formula & symmetry & system & method & remark & result & measured \\
\hline
triiron silicide & Pm-3m, cubic & - & vdW-DF-C09 & - & elastic constant C12 215.0 GPa; elastic constant C44 116.2 GPa; max. atomic spin moment ms 2.078 μ_B; Hill-averaged Poisson ratio 0.372 & Fe3Si (DO3 ordered, Fm-3m): ordered moment = 1.35 μB (for Fe, polarized neutron diffraction) \\
MnFe & Pm-3m, cubic & - & DFT (LDA) & - & elastic constant C12 249.0 GPa; elastic constant C44 179.5 GPa; max. atomic spin moment ms 1.565 μ_B; Hill-averaged Poisson ratio 0.323; longitudinal acoustic velocity (polycrystalline average) 7.043 km s⁻¹; transverse acoustic velocity vT in polycrystalline form 3.598 km s⁻¹ & - \\
L12 MnPt3 & Pm-3m, cubic & - & DFT (PBEsol) & - & elastic constant C12 200.0 GPa; elastic constant C44 130.1 GPa; max. atomic spin moment ms 3.693 μ_B; Hill-averaged Poisson ratio 0.317; longitudinal acoustic velocity (polycrystalline average) 4.614 km s⁻¹; transverse acoustic velocity vT in polycrystalline form 2.389 km s⁻¹ & ordered moment = 3.6 μB (Cu3Au type, for Mn, 77 K, atomically ordered) \\
PdCo3 & Pm-3m & - & DFT (PBE) & - & elastic constant C12 150.9 GPa; elastic constant C44 131.8 GPa; max. atomic spin moment ms 1.794 μ_B; Hill-averaged Poisson ratio 0.286; longitudinal acoustic velocity (polycrystalline average) 5.707 km s⁻¹; transverse acoustic velocity vT in polycrystalline form 3.126 km s⁻¹ & - \\
nickel & Fm-3m, cubic & - & optB86b-vdW & - & elastic constant C12 171.3 GPa; elastic constant C44 134.9 GPa; max. atomic spin moment ms 0.615 μ_B & C12 = 153 GPa (fcc, 300 K), C44 = 123.5 GPa (fcc, single crystal, 300 K), ordered moment = 0.6 μB (for Ni, reduced to saturation at 0 K) \\
CoNiCu & I4mm, tetragonal & - & DFT (PBEsol) & - & elastic constant C12 84.06 GPa; elastic constant C13 168.5 GPa; elastic constant C33 270.3 GPa; elastic constant C44 131.1 GPa; max. atomic spin moment ms 1.628 μ_B; intraband plasma frequency ωp (isotropic average) 6.110 eV & - \\
TiAg3 & Pm-3m, cubic & - & DFT (PBE) & - & elastic constant C12 89.28 GPa; elastic constant C44 37.92 GPa; max. atomic spin moment ms 1.361 μ_B; Hill-averaged Poisson ratio 0.414 & - \\
NaCl-type gadolinium monosulfide & - & - & DFT (PBEsol) & not the ground state & elastic constant C12 17.33 GPa; elastic constant C44 30.63 GPa; max. atomic spin moment ms 6.657 μ_B; Hill-averaged Poisson ratio 0.260; longitudinal acoustic velocity (polycrystalline average) 4.714 km s⁻¹; transverse acoustic velocity vT in polycrystalline form 2.687 km s⁻¹ & - \\
FeCo & Pm-3m, cubic & lattice fixed to that of BeCo & DFT (PBE) & - & elastic constant C12 481.9 GPa; elastic constant C44 275.8 GPa; max. atomic spin moment ms 2.334 μ_B; intraband plasma frequency ωp (isotropic average) 7.434 eV; direction-averaged resistivity scaling figure of merit (ρ0λ) 4.152 10⁻¹⁶ Ω m²; Hill-averaged Poisson ratio 0.365 & unstrained FeCo (ordered CsCl type, Pm-3m): ordered moment = 3.05 μB (for Fe, approximate) \\
L12 Ni3Fe & Pm-3m, cubic & - & PW91 & - & elastic constant C12 154.2 GPa; elastic constant C44 124.8 GPa; max. atomic spin moment ms 2.847 μ_B; Hill-averaged Poisson ratio 0.293; longitudinal acoustic velocity (polycrystalline average) 6.067 km s⁻¹; transverse acoustic velocity vT in polycrystalline form 3.281 km s⁻¹ & C12 = 153.8 GPa (rectangular parallelepiped resonance), C44 = 124 GPa (298 K), ordered moment = 2.97 μB (Cu3Au type, for Fe, ordered, neutron diffraction) \\
fcc iron & Fm-3m, cubic & - & DFT (PBE) & not the ground state & elastic constant C12 150.2 GPa; elastic constant C44 183.4 GPa; max. atomic spin moment ms 1.071 μ_B; Hill-averaged Poisson ratio 0.230; longitudinal acoustic velocity (polycrystalline average) 6.779 km s⁻¹; transverse acoustic velocity vT in polycrystalline form 4.014 km s⁻¹ & C12 = 122 GPa (fcc, 1428 K), C44 = 77 GPa (γ (fcc), single crystal, 1428 K, adiabatic, approximate), ordered moment = 0.7 μB (fcc, for Fe, metastable fcc phase); Fe (Im-3m): longitudinal speed of sound = 5920 m/s (acoustic wave velocities), transverse speed of sound = 3.23 km/s (polycrystal, 293 K); Fe (α, bcc, Im-3m): Poisson's ratio = 0.28 \\
L12 Pt3Fe & Pm-3m & - & DFT (PBE) & not the ground state & elastic constant C12 185.8 GPa; elastic constant C44 100.2 GPa; max. atomic spin moment ms 3.312 μ_B; Hill-averaged Poisson ratio 0.339; longitudinal acoustic velocity (polycrystalline average) 4.335 km s⁻¹; transverse acoustic velocity vT in polycrystalline form 2.140 km s⁻¹ & ordered moment = 3.3 μB (Cu3Au type, for Fe, atomically ordered, neutron diffraction) \\
Co3Fe & Pm-3m, cubic & - & DFT (PBE) & - & elastic constant C12 172.1 GPa; elastic constant C44 131.2 GPa; max. atomic spin moment ms 2.605 μ_B; Hill-averaged Poisson ratio 0.313; longitudinal acoustic velocity (polycrystalline average) 6.060 km s⁻¹; transverse acoustic velocity vT in polycrystalline form 3.162 km s⁻¹ & - \\
VPtSi & F-43m, cubic & lattice fixed to that of VNiSi & DFT (PBEsol) & - & elastic constant C12 358.3 GPa; elastic constant C44 71.16 GPa; max. atomic spin moment ms 0.680 μ_B; Hill-averaged Poisson ratio 0.433; longitudinal acoustic velocity (polycrystalline average) 6.294 km s⁻¹; transverse acoustic velocity vT in polycrystalline form 2.163 km s⁻¹ & - \\
RuCu & Pm-3m, cubic & lattice fixed to that of RuAl & DFT (LDA) & doubtful & elastic constant C12 185.5 GPa; Hill-averaged Poisson ratio 0.359 & - \\
Fe3Zn & Pm-3m, cubic & - & DFT (LDA) & - & elastic constant C12 186.3 GPa; elastic constant C44 140.0 GPa; max. atomic spin moment ms 1.906 μ_B; Hill-averaged Poisson ratio 0.340 & - \\